Simulation summary

| formula | space group | functional | remark | formation energy [eV/atom] | measured |
|---|---|---|---|---|---|
| PtGe | P2₁3, no. 198 | GGA-PBEsol | - | -0.3 | PtGe (Pnma): formation enthalpy -91 kJ/mol (by direct synthesis calorimetry) |
| PrAuPb | P63mc | r2SCAN meta-GGA | doubtful: the cell isn't fully relaxed | -0.9 | - |
| Ag₂FeSnS₄ | Fmm2, no. 42 | GGA-PBEsol | - | -0.3 | Ag2FeSnS4 (phase not stated): formation enthalpy -345.3 kJ/mol (298 K, EMF) |
| LaIrP | P6₃/mmc, no. 194 | GGA-PBEsol | - | -1.2 | - |
| n = 3 Ruddlesden-Popper Ba₄Pb₃O₁₀ | - | MACE-MPA-0 (machine-learned potential) | - | -1.9 | - |
| VGe3S8 | Immm | MACE-MPA-0 (machine-learned potential) | not the ground state | -0.2 | - |
| Y₂AgSn | Fm3̄m, no. 225 | r2SCAN meta-GGA | - | -0.6 | - |
| Sc₂PdCuAl₄ | Amm2, no. 38 | optB86b-vdW | doubtful: it includes the strain energy of another functional's geometry | -0.6 | - |
| Ca3BSbO3 | P63/mmc | SCAN+rVV10 | - | -2.6 | - |
| ordered Hf₁.₅Zr₀.₅BS | P3m1, no. 156 | r2SCAN meta-GGA | - | -1.4 | - |
| Ba₃SiO | Imma, no. 74 | r2SCAN meta-GGA | - | -1.4 | - |
| Ni₂AuSn₂ | P3m1, no. 156 | HSE06 hybrid DFT | - | -0.2 | - |
| MoCu4Al | Cmmm | HSE06 hybrid DFT | doubtful: it includes the strain energy of another functional's geometry | 0.1 | - |
| MnPtCl₆ | R3̄, no. 148 | HSE06 hybrid DFT | - | -0.9 | - |
| TiRuNiAl | F-43m | optB88-vdW | - | -0.7 | - |
| Mg2Cd5S7 | R3m | r2SCAN meta-GGA | - | -1.1 | - |